DFT results

rubidium calcium uranium oxide (Rb2Ca2UO6) (space group C2/m) / r2SCAN / volume 18 Å³ per atom
intermetallic Pr7Pt3 (space group P6_3mc) / r2SCAN / volume 30 Å³ per atom
intermetallic LaSc4Al5 (space group P4/mmm) / r2SCAN / volume 21 Å³ per atom
BaMg2Ru2O7 (space group I4/mmm) / r2SCAN / volume 11 Å³ per atom
intermetallic Y3Rh3Ga8 (space group Immm) / r2SCAN / volume 18 Å³ per atom
La6YMg2 (space group Fmmm) / r2SCAN / volume 35 Å³ per atom
samarium terbium nitride (Sm3Tb5N8) (space group R-3m) / r2SCAN / volume 15 Å³ per atom
Ni2Sb3Te (space group Pm) / r2SCAN / volume 22 Å³ per atom
Pb2(HF2)F3 (space group Cmcm) / r2SCAN+rVV10 / volume 22 Å³ per atom
TlNpBr5 (space group C2/c) / r2SCAN+U / volume 39 Å³ per atom
intermetallic TaCoNiRu (space group Pmmm) / r2SCAN / volume 13 Å³ per atom
SrPo (strontium polonide) (space group Fm-3m) / r2SCAN+rVV10 / volume 40 Å³ per atom; vs measured: volume 39.23 Å³/atom (diffraction)
Y5SiBi4 (space group I4/m) / r2SCAN+rVV10 / volume 30 Å³ per atom
K2Sc2Sb2S (space group I4/mmm) / r2SCAN+rVV10 / volume 30 Å³ per atom
Li4Ni7O14 (space group P-1) / r2SCAN+U / volume 9 Å³ per atom
ordered Hf0.5Zr1.5Au (space group P4mm) / r2SCAN / volume 21 Å³ per atom
CaPt4Au8 (space group I4/mmm) / r2SCAN / volume 18 Å³ per atom
intermetallic Nb2RhIrSn2 (space group Pm) / r2SCAN / volume 20 Å³ per atom
silver palladium platinum fluoride (AgPdPtF6) (space group P4_2nm) / r2SCAN / volume 15 Å³ per atom
cesium iron oxide (CsFeO4) (space group Pnma) / r2SCAN+U / volume 19 Å³ per atom
CsPuSe2 (space group R-3m) / r2SCAN+rVV10 / volume 34 Å³ per atom
intermetallic Ti2Al (space group Pnma) / r2SCAN / volume 17 Å³ per atom
intermetallic Hf2AuAl (space group P4/mmm) / r2SCAN / volume 19 Å³ per atom
lithium beryllium bromide (Li2BeBr4) (space group I-42m) / r2SCAN+rVV10 / volume 26 Å³ per atom
lithium terbium yttrium sulfide (Li4TbY3S8) (space group R-3m) / r2SCAN / volume 20 Å³ per atom
intermetallic Ca2PdAu3Zn4 (space group P-4m2) / r2SCAN / volume 19 Å³ per atom
intermetallic Y6Cu5Zn (space group Cmmm) / r2SCAN / volume 21 Å³ per atom
PtAuF6 (space group P-1) / r2SCAN / volume 14 Å³ per atom
cesium strontium calcium fluoride (Cs2SrCaF6) (space group P4/mmm) / r2SCAN / volume 20 Å³ per atom
sodium silver neodymium iodide (Na2AgNdI6) (space group R3) / r2SCAN+rVV10 / volume 38 Å³ per atom
intermetallic Ni5Al3 (space group Cmmm) / r2SCAN / volume 11 Å³ per atom
Am2O2(CO3) (space group Cmcm) / r2SCAN / volume 13 Å³ per atom